{"compound": "manganese(III) chloride (MnCl3)", "space_group": "No. 15", "method": "r2SCAN+U", "largest atomic moment [μB]": 3.86, "magnetisation [T]": 0.52, "size of the spin polarisation at Fermi level [%]": 100}
{"compound": "AgMoO2F4", "space_group": "No. 1", "method": "r2SCAN+U", "largest atomic moment [μB]": 0.53, "magnetisation [T]": 0.00, "lead of parallel spins over the best other order [meV per magnetic atom]": -12}
{"compound": "RhUTe", "space_group": "No. 139", "method": "DFT-PBE", "largest atomic moment [μB]": 1.55, "magnetisation [T]": 0.27, "size of the spin polarisation at Fermi level [%]": 69, "lead of parallel spins over the best other order [meV per magnetic atom]": 1}
{"compound": "MnFe2Co2", "space_group": "R-3m", "method": "DFT-r2SCAN", "largest atomic moment [μB]": 3.39, "magnetisation [T]": 2.48, "size of the spin polarisation at Fermi level [%]": 8, "lead of parallel spins over the best other order [meV per magnetic atom]": 182}
{"compound": "NiMnS2", "space_group": "No. 166", "method": "DFT-r2SCAN", "largest atomic moment [μB]": 4.05, "magnetisation [T]": 0.98}
{"compound": "Mn7O12", "space_group": "No. 12", "method": "r2SCAN+U", "largest atomic moment [μB]": 4.16, "magnetisation [T]": 0.00, "lead of parallel spins over the best other order [meV per magnetic atom]": -10}
{"compound": "Sr3Cr2O8", "space_group": "No. 166", "method": "DFT-r2SCAN", "largest atomic moment [μB]": 0.75, "size of the spin polarisation at Fermi level [%]": 100}
{"compound": "FePSe3", "space_group": "No. 148", "method": "r2SCAN+rVV10", "largest atomic moment [μB]": 3.43, "magnetisation [T]": 0.00, "experiment": "ordered moment = 4.9 μB (for Fe, 15 K, neutron powder diffraction)"}
{"compound": "Co2Fe2As3S5", "space_group": "No. 1", "method": "DFT-r2SCAN", "largest atomic moment [μB]": 1.28, "magnetisation [T]": 0.07}
{"compound": "CrVO3", "space_group": "No. 155", "method": "r2SCAN+U", "largest atomic moment [μB]": 2.38, "magnetisation [T]": 0.00, "lead of parallel spins over the best other order [meV per magnetic atom]": -34}
{"compound": "AgTa2F12", "space_group": "No. 2", "method": "DFT-PBE", "largest atomic moment [μB]": 0.57, "magnetisation [T]": 0.04, "lead of parallel spins over the best other order [meV per magnetic atom]": 0.0}
{"compound": "Ca2FeO4", "space_group": "I4/mmm", "method": "r2SCAN+U", "largest atomic moment [μB]": 3.41, "magnetisation [T]": 0.56, "size of the spin polarisation at Fermi level [%]": 100, "lead of parallel spins over the best other order [meV per magnetic atom]": 4.5}
{"compound": "Lu13Ni6", "space_group": "No. 204", "method": "DFT-r2SCAN", "largest atomic moment [μB]": 0.47, "magnetisation [T]": 0.05, "size of the spin polarisation at Fermi level [%]": 47, "lead of parallel spins over the best other order [meV per magnetic atom]": 28}
{"compound": "NiTcCl6", "space_group": "No. 148", "method": "r2SCAN+rVV10", "largest atomic moment [μB]": 1.94, "magnetisation [T]": 0.07, "lead of parallel spins over the best other order [meV per magnetic atom]": -87}
{"compound": "NbVP2S6", "space_group": "C2", "method": "DFT-r2SCAN", "largest atomic moment [μB]": 2.12, "magnetisation [T]": 0.00}
{"compound": "TlRu2O4(PO4)", "space_group": "No. 5", "method": "DFT-r2SCAN", "largest atomic moment [μB]": 1.12, "magnetisation [T]": 0.00}
{"compound": "GdVN2S", "space_group": "No. 63", "method": "DFT-PBE", "largest atomic moment [μB]": 6.79, "magnetisation [T]": 1.13, "size of the spin polarisation at Fermi level [%]": 49, "lead of parallel spins over the best other order [meV per magnetic atom]": 5}
{"compound": "CaFe2Se4", "space_group": "No. 66", "method": "DFT-r2SCAN", "largest atomic moment [μB]": 3.40, "magnetisation [T]": 0.00}
{"compound": "YTi2Ge", "space_group": "No. 63", "method": "DFT-PBE", "largest atomic moment [μB]": 0.08, "magnetisation [T]": 0.03, "size of the spin polarisation at Fermi level [%]": 34, "lead of parallel spins over the best other order [meV per magnetic atom]": 5}
{"compound": "orthorhombic nickel diselenide", "method": "DFT-r2SCAN", "largest atomic moment [μB]": 1.18, "magnetisation [T]": 0.00}
{"compound": "Hf2NbCo3", "space_group": "No. 164", "method": "DFT-r2SCAN", "largest atomic moment [μB]": 1.52, "magnetisation [T]": 0.50, "size of the spin polarisation at Fermi level [%]": 68, "lead of parallel spins over the best other order [meV per magnetic atom]": 18.7}
{"compound": "Co2O(PO4)", "space_group": "No. 62", "method": "r2SCAN+U", "largest atomic moment [μB]": 2.86, "magnetisation [T]": 0.00, "lead of parallel spins over the best other order [meV per magnetic atom]": -121}
{"compound": "Zr5TiNi3", "space_group": "No. 69", "method": "DFT-r2SCAN", "largest atomic moment [μB]": 0.27, "magnetisation [T]": 0.02, "size of the spin polarisation at Fermi level [%]": 2, "lead of parallel spins over the best other order [meV per magnetic atom]": 1}
{"compound": "Na2FeTeO6", "space_group": "No. 163", "method": "r2SCAN+U", "remark": "the magnetic order is undecided", "largest atomic moment [μB]": 1.85, "magnetisation [T]": 0.20, "lead of parallel spins over the best other order [meV per magnetic atom]": 0.0}